Calculated properties

Within DFT (PBE), AgAl3 in P4/mmm (on the lattice of CuAl3) is found to have a lowest optical-branch frequency at the BZ center (negative for an imaginary mode) of 98.80 cm^-1.

alpha-B₆O (ε = +1.6% along [11̄00], all other strain components zero) was studied in DFT (PBEsol), where its electron effective mass equals 0.33 mₑ.

AgYO₂ in P6₃/mmc (under biaxial strain of -1% in the (112̄0) plane) was studied in DFT-LDA, where its calculated band-gap energy equals 2.66 eV.

SrCaTi₂O₆ in Cmmm (lattice fixed to that of SrCaZr₂O₆) was studied in r2SCAN+D3(BJ)-ATM, where its electron effective mass equals 0.71 mₑ.

YSc2N3 in P-3m1 was studied in PET-MAD-S 1.6+D3(BJ) (machine-learned potential), where its elastic modulus C44 equals 154.1 GPa, its Poisson's ratio (Voigt–Reuss–Hill average) equals 0.169, its longitudinal wave velocity of the polycrystalline aggregate equals 8.671 km s⁻¹, its S-wave velocity of the polycrystalline material equals 5.471 km s⁻¹ and its Θ_D (elastic) equals 778.0 K.

Within DFT (r2SCAN), IrPtNi₂Si₄ in Pm (uniaxial strain ε = -1% along [001]) is found to have an a-axis lattice constant of 5.294 Å, a cell length b of 3.498 Å, a c lattice constant of 5.776 Å, a volumetric mass density of 9.580 g/cm3, a mean nearest-neighbour distance of 2.345 Å and a shortest Ir–X distance (X in the first shell) of 2.321 Å.

ScInN2 in R-3m was studied in r2SCAN+rVV10, where its V/N equals 12.0 Å³ per atom.

When Mn2Sb (Cu2Sb (C38) type, P4/nmm) is measured, the saturation moment per atom is 0.624 μB (extrapolated to 0 K, magnetization). Within DFT (PBEsol), Mn₂Sb in P4/nmm (↑↓↑↓ spin stacking of (110) planes) is found to have a net spin moment of 0.52 μB per atom.

Within PW91, SrV2C2 in P4mm (spins ferromagnetic) is found to have a calculated band-gap energy of 0.00 eV.

Sc3GaN4 in P4/mmm (+1.2% shear strain between [100] and [001]) was studied in DFT (r2SCAN), where its mean nearest-neighbour distance equals 2.167 Å, its shortest Ga–X distance (X in the first shell) equals 2.151 Å and its longest center-to-vertex distance in the Ga coordination polyhedron equals 2.228 Å.

In the lab, unstrained OsAs2 (Pnnm) shows a volume of 16.66 Å³/atom (298 K, diffraction). Within DFT (r2SCAN), omeiite (OsAs₂) in Pnnm (under biaxial strain of +1.5% in the (010) plane) is found to have a V/N of 17.4 Å³ per atom.

In the lab, unstrained BaMn2As2 (tetragonal ThCr2Si2-type, I4/mmm) shows an ordered moment of 3.88 μB (for Mn, 10 K, neutron powder diffraction). BaMn₂As₂ in I4/mmm (under biaxial strain of +0.5% in the (001) plane) was studied in DFT (PBEsol), where its maximum spin magnetic moment on a single atom equals 3.226 Bohr magnetons, its strain-induced change in total energy equals 0.262 meV/atom and its average in-plane stress (tensile positive) equals 0.477 GPa.

TaNbCr₂Al₂C₂ in P3m1 was studied in DFT-LDA, where its V/N equals 12.4 Å³ per atom.

Within PBE+D3(BJ), In2SeS in P-6m2 (at 1 GPa) is found to have an a-axis lattice constant of 3.938 Å, a c lattice constant of 16.04 Å, a volumetric mass density of 5.252 g/cm3, a mean nearest-neighbour distance of 2.589 Å, a shortest Se–X distance (X in the first shell) of 2.633 Å and a longest center-to-vertex distance in the Se coordination polyhedron of 2.633 Å.

Within DFT (PBEsol), TaNbC in P3m1 (under biaxial strain of -3% in the (112̄0) plane) is found to have a (112̄0) out-of-plane strain of 2.147 %.

Within rev-vdW-DF2, ordered AlP₀.₅As₀.₅ in P4̄m2 is found to have a calculated band-gap energy of 1.28 eV.

Within DFT (PBEsol), SnGeO4 in Pmn21 (+1.5% uniaxial strain along [100]) is found to have an electron effective mass of 0.18 mₑ.

Within DFT (PBE), LaZn₂ in P6/mmm (2 GPa) is found to have a calculated band-gap energy of 0.00 eV.

benitoite (BaTiSi₃O₉) (under biaxial strain of -1% in the (101̄0) plane) was studied in PET-OMat-S (machine-learned potential), where its strain-induced change in total energy equals 1.846 meV/atom and its average in-plane stress (tensile positive) equals -2.151 GPa.

Sr3HfZr2O9 in P4/mmm was studied in DFT (PBE), where its calculated direct band gap equals 3.697 eV.

Within DFT (PBE), CdInGaO₄ in Imma (under biaxial strain of -2.25% in the (100) plane) is found to have an electron effective mass of 0.17 mₑ.

Within DFT (r2SCAN), LaYIn₂O₆ in P3m1 (3 GPa) is found to have a (V − V_0)/V_0 of -2.016 %.

Within CHGNet 0.3.0 (machine-learned potential), Ti₂MnFe in P4/mmm is found to have a lowest optical-branch frequency at the BZ center (negative for an imaginary mode) of 138.9 cm^-1.

Within SevenNet-0 (machine-learned potential), HfZrSnO₆ in P3m1 is found to have a polycrystalline shear modulus in the Voigt-Reuss-Hill approximation of 85.46 GPa, a Hill-averaged Young's modulus of 225.8 GPa, an elastic modulus C11 of 338.1 GPa, an elastic modulus C12 of 136.2 GPa, an elastic modulus C13 of 181.3 GPa and an elastic modulus C33 of 236.2 GPa.